Simulation summary

formula  symmetry  case  theory  remark  calculated band gap [eV]  measured
Ca₂Au₃P  R3̄m  in the Ca₂Rh₃P lattice  HSE  -  0.00  -
Zn₂SeO  P4̄m2  -  WC  -  0.25  -
W₃Si₄  I4/mmm  -  rev-vdW-DF2  -  0.00  -
GaAl₄BP₆  Cm  +3% uniaxial strain parallel to [010]  r²SCAN  -  1.26  -
Mg₂ZrHfN₄  P2/m  -  HSE  -  2.11  -
Sb₄Te₃  R3̄m  -  SG4  -  0.00  -
Ti₂TaNbCo₄Al₄  Cm  ε_biax = +3% in the (001) plane  mBEEF  -  0.00  -
SrPdNiGa₅  Imm2  -  vdW-DF-C09  -  0.00  -
SnSbSe2  P21/m  -0.5% biaxial strain in the (001) plane  HSE  -  0.00  -
PbZnSeTe  P3m1  -  revTPSS  -  0.62  -
CaMnF₆  Fm3̄m  -  PBEsol+U  -  2.70  -
Hf₄SnS₄Se₆  P3m1  +2% uniaxial strain parallel to [11̄00]  r2SCAN+rVV10  -  0.63  -
CoPdNi₂Si₄  Pm  (001) biaxial strain, ε_∥ = +3%, ε_⊥ = 0  HSE  -  0.00  -
KScHfTiO₆  F4̄3m  -  DFT-LDA  -  1.15  -
ZnCd₄Se₂Te₃  Cm  -  PBE0  -  1.82  -
Cu₃Sc₃SiSe₈  P4̄  -  LC-ωPBE  -  7.42  -
SrBa₃Ti₄O₁₂  Amm2  -  r²SCAN  -  2.24  -
Ga₄Al₃As₇  R3  under 2 GPa pressure  r²SCAN  -  1.74  -
FePt₂Cd  P4/mmm  -  r²SCAN  -  0.00  -
GaPO₄  I4₁/a  under 6 GPa pressure  HSE  -  5.88  GaPO4 (P3121) at ambient pressure: band gap = 7.1 eV
MgTiTe₂  P6₃/mmc  in the MgZrTe₂ lattice  optB88-vdW  doubtful: the gap is so narrow that the bands may be crossed or inverted  0.06  -
RuMo3  P21/m  at 3 GPa  SCAN  -  0.00  RuMo3 (phase not stated) at ambient pressure: band gap = 0 eV (a metal, no gap)
α-AgGaO₂  -  +1.6% uniaxial strain parallel to [0001]  r²SCAN  -  0.97  unstrained AgGaO2 (3-layer polytype, R-3m): band gap = 2.5 eV (powder, diffuse reflectance)
alpha-MoB  -  uniaxial strain ∥ [001]: +3%, transverse dimensions constant  DFT-LDA  -  0.00  unstrained MoB (α, I41/amd): band gap = 0 eV (metallic, no gap)
Cd₂ZnS₂Se  Cmc2₁  -  HSE  -  2.26  -
PtPdSi₂  R3m  -  TM  -  0.00  -
HfRh₅  Cmmm  (001) biaxial strain, ε_∥ = +1%, ε_⊥ = 0  r²SCAN  -  0.00  -
CO2  Pbcn  at 1.5 GPa  HSE06+D3  -  8.45  -
GaAl₄P₄Sb  R3m  -  WC  doubtful: the gap is so narrow that the bands may be crossed or inverted  0.07  -
V₄Co₅Sb₅  I4̄  -  LAK  -  1.04  -
In4Te2SeS  R3m  +2.25% biaxial strain in the (0001) plane, other dimensions held  optB88-vdW  -  0.15  -
Co5Al  P4/mmm  -  MS-B86bl  -  0.00  -